Compound; Symmetry; Case; expt.; Method; Remark; Volume [Å³/atom]
PdPt5Ag2; #71; -; -; r2SCAN+D3(BJ)-ATM; -; 15.5
CsRbHfBr6; I-4; -; -; TM; doubtful; 33.4
Co4N (tetracobalt nitride); #221; -1% uniaxial strain along [111]; -; PET-OMat-S (machine-learned potential); -; 10.3
SrInN; #129; -; -; r2SCAN+rVV10; -; 20.5
Ti4Ru; #87; -; -; HSE06 hybrid DFT; -; 16.0
Nb4Pd; #69; -; -; HSE06 hybrid DFT; -; 17.1
Fe2Pd; Fd-3m; -; -; EAM (force field); -; 12.8
Si3C; #115; +0.8% biaxial strain in the (001) plane; -; GFN1-xTB (tight binding); -; 16.2
BaAlGaPo4; #23; -; -; r2SCAN meta-GGA; -; 38.5
zinc-blende MgSe; F-43m; +1% biaxial strain in the (110) plane; -; r2SCAN meta-GGA; -; 26.5
Ti2SnSe6; #164; -; -; r2SCAN+D3(BJ); -; 23.4
HfAl5; #65; +1% uniaxial strain along [001]; -; TPSS; -; 16.8
In4NPAs2; P3m1; -; -; r2SCAN+SOC; -; 24.3
Sr2RuAlO6; #225; +0.5% biaxial strain in the (001) plane; -; DFT (PBEsol); not the ground state; 11.3
ScRh2CuB; #123; -; -; HSE06 hybrid DFT; -; 13.4
Hf2ZrIr6Pt3; #12; +1.5% biaxial strain in the (001) plane; -; DFT (PBEsol); -; 15.7
Ga2SnPbSe2; #160; -; -; rVV10; doubtful: the cells may differ in a second way, such as a distortion that only some of them made, so their differences needn't come from the stated change; 27.6
Zr2CAs; #194; -; -; rev-vdW-DF2; -; 16.4
CaPtSiGe2; #107; -; -; PET-OMat-S (machine-learned potential); -; 19.5
ScAlNAs; #160; -; -; HSE06 hybrid DFT; -; 17.9
ordered Cu2Sn0.5Si0.5S3; #8; -; -; r2SCAN meta-GGA; -; 18.7
W2CSe2; #166; -; -; r2SCAN+D3(BJ); -; 16.9
Ba2ScO3; Immm; -; -; r2SCAN-L; -; 18.4
Cs2SrPb2Se4; #12; -1% biaxial strain in the (001) plane; -; HSE06 hybrid DFT; -; 37.0
Hf2NbGa; #123; -; -; DFT (PBEsol); -; 18.6
WNi6In; P4/mmm; -; -; DFT (PBEsol); -; 12.0
CaRu2Al3; #123; -; -; DFT (PBEsol); -; 16.2
Cu3SbS4; #215; -2.4% uniaxial strain along [111]; unstrained Cu3SbS4 (I-42m): volume = 19.49 Å³/atom (diffraction); HSE06 hybrid DFT; -; 19.4
A15 V3Pt; #223; +2.4% biaxial strain in the (001) plane; unstrained V3Pt (Pm-3n): volume = 13.89 Å³/atom (diffraction); MS-PBEl; -; 14.1
VTaCSe2; #156; -; -; rev-vdW-DF2; -; 16.1
NbVNi2; #74; -; -; MS-PBEl; -; 13.1
MgCdZnSe3; #156; -; -; r2SCANh; -; 25.8